DFT results

Compound, Symmetry, System, Functional, Remark, Result, experiment
SrRhSi, P4/nmm, -, PBE, -, E_f -0.78 eV per atom, -
IrO(OH), No. 31, -, r2SCAN+U, -, volume 8.4 Å^3/atom, -
EuCu2Ge2, No. 139, -, r2SCAN, -, net magnetic moment μ 0.00 Bohr magnetons per atom, -
RbScHf2O6, No. 164, -, r2SCAN+rVV10, -, net magnetic moment μ 0.00 Bohr magnetons per atom, -
BaMn2P2, No. 164, -, r2SCAN, -, net magnetic moment μ 0.00 Bohr magnetons per atom, -
Mn2TiO5, No. 36, -, r2SCAN+U, -, volume 11.5 Å^3/atom, -
spherocobaltite (CoCO3), -, -, PBE, -, E_f -1.09 eV per atom, formation enthalpy -713 kJ/mol (298 K)
ScNbO4, No. 109, -, HSE06, -, computed band gap 4.18 eV, "ScNbO4 (monoclinic wolframite-type, P2/c): band gap 4.8 eV (powder, UV-vis diffuse reflectance)"
Zn3Al2Te6, No. 157, -, HSEsol, -, computed minimum direct band gap 2.55 eV; density 5.18 g/cc; E_hull (compound itself excluded from the hull) 26 meV per atom, -
YRu, No. 221, -, r2SCAN, -, shear modulus 49 GPa; Young's modulus 130 GPa, -
PtXeF8, P-1, -, r2SCAN, -, net magnetic moment μ 0.00 Bohr magnetons per atom, -
RbCoS2, No. 15, kelvin: 600, PBEsol+DMFT at 600 K, -, magnetic-ion share of the DOS at whichever edge of that gap has the smaller share 0.0 %, -
LiMnCrBr6, R3, -, r2SCAN, -, maximum on-site magnetic moment 4.45 Bohr magnetons; magnetisation μ0M 0.00 T; energy of the lowest non-ferromagnetic order relative to the ferromagnetic state -7 meV per magnetic atom, -
Ba3(BO3)As, No. 194, -, r2SCAN+rVV10, -, computed minimum direct band gap 1.95 eV, -
Al(CO3)(OH), No. 9, -, HSE06, -, net magnetic moment μ 0.00 Bohr magnetons per atom, -
CsRb2Au3Bi2, No. 194, -, r2SCAN+rVV10, -, E_f -0.36 eV per atom, -
KMgFe4As4, No. 123, -, r2SCAN, -, net magnetic moment μ 0.00 Bohr magnetons per atom, -
CaAuSb, No. 186, -, r2SCAN, -, density 7.92 g/cc; E_hull (compound itself excluded from the hull) -104 meV per atom; density of states at the Fermi level 0.02 per eV per atom, -
Ba2SrWO6, Fm-3m, -, PBE0, -, computed band gap 5.03 eV, -
SrBeGeO4, No. 173, -, HSE06, -, net magnetic moment μ 0.00 Bohr magnetons per atom, -
TiSiO4, No. 82, -, r2SCAN, -, E_f -3.09 eV per atom, -
Mn4FeSb4, No. 187, -, r2SCAN, the magnetic order is undecided, net magnetic moment μ 1.87 Bohr magnetons per atom, -
RbCu4S4, I4/m, -, r2SCAN, -, net magnetic moment μ 0.00 Bohr magnetons per atom, -
Rb2Co2O5, Cmce, -, r2SCAN+U, -, net magnetic moment μ 0.00 Bohr magnetons per atom, -